First-principles data

| Compound | Space group | Functional | Remark | ω_max(Γ) [cm^-1] | measured |
|---|---|---|---|---|---|
| tetragonal BaTiO3 | #99 | DFT-r2SCAN | without LO-TO splitting | 553 | highest zone-centre phonon = 519 cm⁻¹ (polycrystal, Raman) |
| YPd5Al4 | #123 | PET-OMat-S (machine-learned potential) | without LO-TO splitting | 308 | - |
| RhCu11 | #12 | PET-OMat-S (machine-learned potential) | without LO-TO splitting | 253 | - |
| Ti2RhAl5 | #12 | PET-OMat-S (machine-learned potential) | without LO-TO splitting | 374 | - |